monoclinic YSc2In3N6 (yttrium scandium indium nitride) (space group C2/m), under biaxial strain of +1.5% in the (010) plane / DFT-PBEsol / m_h* (harmonic average over directions): 0.553 mₑ / strain energy: 6.097 meV per atom / direction-averaged in-plane stress σ_ip (positive for tension): 5.567 GPa
rhombohedral Al2NP (space group R3m), +3% biaxial (0001) strain at constant perpendicular cell length / MACE-MPA-0 (machine-learned potential) / lowest optical phonon frequency at Γ (imaginary shown as negative): 159.9 cm-1
PbRuP2 (space group R3m), at 8 GPa / DFT-PBE / density of states N(E) averaged over approximately E_F ± 0.2 eV: 0.568 states/eV per atom / average Fermi velocity: 4.623 10⁵ m/s
tetragonal PbAl2TiO6 (lead aluminum titanium oxide) (space group I-42m) / DFT-PBE (remark: doubtful: it includes the strain energy of another functional's geometry) / formation energy per atom: -2.37 eV per atom
rhombohedral Y2InGaO6 (yttrium indium gallium oxide) (space group R3), cell parameters taken from Sc2InGaO6 / rSCAN / computed E_g^dir: 4.367 eV
cubic CsPbF3 (space group Pm-3m), +1% biaxial strain in the (001) plane / DFT (LDA) / computed energy gap: 2.26 eV
C40 CrSi2, under biaxial strain of -0.75% in the (0001) plane / DFT-PBE / lowest optical phonon frequency at Γ (imaginary shown as negative): 203.4 cm-1
monoclinic Sn3CGe2 (space group Cm) / vdW-DF-cx / volume: 24.9 Å^3/atom
Mg2Cd (space group Fm-3m) / DFT-PBE / formation energy per atom: 0.03 eV per atom
tetragonal Ag2PbGeSe4 (space group I-4), [110] axis strained uniaxially by +2% / DFT-PBE / computed energy gap: 0.50 eV
hexagonal Cu2NiTe3 (copper nickel telluride) (space group P-6m2) / DFT-PBE / volume: 24.8 Å^3/atom
rhombohedral ZrTaC2 (zirconium tantalum carbide) (space group R-3m), shear strain of +3% between the [1-100] and [0001] directions / DFT (LDA) / density of states N(E) averaged over approximately E_F ± 0.2 eV: 0.283 states/eV per atom / average Fermi velocity: 7.135 10⁵ m/s / strain energy: 8.241 meV per atom / stress in shear: 7.486 GPa
tetragonal RhCuAl2 intermetallic (space group P4mm), under biaxial strain of +1% in the (001) plane / DFT-PBE / lattice parameter along the a axis: 3.292 angstrom / unit-cell parameter c: 5.237 angstrom / crystal density: 6.448 g/cm³ / mean nearest-neighbour distance: 2.550 angstrom / minimum distance from Cu to its nearest neighbors: 2.551 angstrom / d_max from Cu to its first coordination shell: 2.802 angstrom
hexagonal MoCrB4 (molybdenum chromium boride) (space group P6/mmm), [1-100] axis strained uniaxially by +1.5% / DFT-PBEsol / density of states N(E) averaged over approximately E_F ± 0.4 eV: 0.481 states/eV per atom / highest spin magnetic moment among all atomic sites: 1.744 μB
orthorhombic Ba2SrZr3O9 (barium strontium zirconium oxide) (space group Pmm2) / DFT-r2SCAN (remark: doubtful: it includes the strain energy of another functional's geometry) / formation energy per atom: -3.61 eV per atom
monoclinic Sn3CdHgSe5 (tin cadmium mercury selenide) (space group Cm) / DFT-PBE / volume: 26.6 Å^3/atom
Zn3SeTe2 (space group P3m1) / PBE+D3(BJ) / volume: 26.7 Å^3/atom
rhombohedral Sc2InAlO6 (scandium indium aluminum oxide) (space group R3) / DFT-r2SCAN / lowest optical phonon frequency at Γ (imaginary shown as negative): 171.0 cm-1 / average high-frequency dielectric constant: 4.095 / directionally averaged long-wavelength refractive index: 2.023 / extraordinary minus ordinary refractive index: -0.053
trigonal HgZnS2 (mercury zinc sulfide) (space group P3m1) / rSCAN / volume: 22.6 Å^3/atom
tetragonal KSb2NbO6 (space group P4mm) / DFT (LDA) / m_h* (harmonic average over directions): 5.641 mₑ
rhombohedral CrAl3O6 (chromium aluminum oxide) (space group R3), under 6 GPa / DFT-HSE06 / computed energy gap: 5.45 eV
NbCoSn (space group F-43m), +1.5% biaxial strain in the (001) plane, other dimensions held / DFT-PBE / strain energy: 8.873 meV per atom / direction-averaged in-plane stress σ_ip (positive for tension): 5.282 GPa
monoclinic ZrO2 (space group P21/c), under biaxial strain of -0.8% in the (010) plane / PBE0@PBE / computed E_g^dir: 6.409 eV; vs measured: unstrained ZrO2 (monoclinic, P21/c): smallest direct gap 5.3 eV (electron energy loss spectroscopy)
orthorhombic SiGeO4 (space group Cmmm) / GW (G0W0@PBE) / computed E_g^dir: 5.051 eV